When 15R-zinc monosulfide (R3m) is calculated with r²SCAN+rVV10, the magnetic moment is 0.00 μB per atom.
When MgCo2Sn (Fm-3m) is calculated with DFT (PBE), the density is 7.58 g/cm³, the energy above competing phases is 43 meV/atom, the cohesive energy is 3.73 eV/atom and the states at Fermi level is 0.40 per eV per atom.
We ran DFT (PBEsol) on CaLuPd6Ge (P2_1/m) and found that its density is 9.94 g/cm³ and its states at Fermi level is 0.27 per eV per atom.
We ran r²SCAN+U on scheelite lutetium vanadate and found that its volume is 11.3 Å³ per atom. In experiments on LuVO4 (I41/amd), the volume is 12.80 Å³/atom (298 K, diffraction).
We ran r2SCAN meta-GGA on Ba2Mn3As4 (P21/m) and found that its magnetic moment is 0.00 μB per atom.
We ran r²SCAN+rVV10 on NaZnP (P4/nmm) and found that its magnetic moment is 0.00 μB per atom.
When Cu3AlS3 (R-3) is calculated with HSE06 hybrid DFT, the formation energy is -0.54 eV per atom.
When NaV2F7 (Imma) is calculated with r²SCAN+U+rVV10, the density is 3.02 g/cm³ and the energy above competing phases is 47 meV/atom.